Computed values

When unstrained BN (F-43m) is measured, the volume is 5.91 Å³/atom (diffraction). PET-OMat-S (machine-learned potential) predicts that BN (F-43m, no. 216) (ε_[110] = +1.5%, uniaxial) has a volume per atom of 6.0 Å^3/atom.
PET-OMAD-S (machine-learned potential) gives RbAgCl2 (P4/mmm, no. 123) a volume per atom of 27.2 Å^3/atom.
GGA-PBEsol gives BeCdSSe (P3m1, no. 156) (-1.5% (0001) biaxial strain) a volume per atom of 20.1 Å^3/atom.
DFT-LDA predicts that zinc-blende BeSe (F-43m) has a volume per atom of 16.4 Å^3/atom.
PET-MAD-S 1.6 (machine-learned potential) predicts that Al3P2N (Imm2) has a volume per atom of 16.5 Å^3/atom.
GGA-PBEsol gives ScAlN2 (R-3m) (-0.8% biaxial strain in the (0001) plane) a volume per atom of 9.6 Å^3/atom.
Experiment gives RuO2 (P42/mnm) at ambient pressure a volume of 10.46 Å³/atom (diffraction). optB88-vdW gives rutile-type RuO2 (under 1.5 GPa) a volume per atom of 10.7 Å^3/atom.
In experiments on CaZn2Sb2 (P-3m1), the volume is 25.50 Å³/atom (diffraction). GGA-PBEsol gives CaZn2Sb2 (P-3m1, no. 164) a volume per atom of 24.7 Å^3/atom.
Experiment gives LiZnP (F-43m) a volume of 16.08 Å³/atom (diffraction). PET-MAD-S 1.6 (machine-learned potential) gives LiZnP (F-43m) a volume per atom of 15.5 Å^3/atom.
GGA-PBE predicts that ZrSiC2 (P3m1, no. 156) (-3% (0001) biaxial strain) has a volume per atom of 13.0 Å^3/atom.
SevenNet-l3i5 (machine-learned potential) gives ZrVC (R3m, no. 160) a volume per atom of 14.0 Å^3/atom.
In the lab, In (I4/mmm) at ambient pressure shows a volume of 25.49 Å³/atom (diffraction). PET-OMat-S (machine-learned potential) gives body-centered tetragonal In (under 2 GPa) a volume per atom of 26.2 Å^3/atom.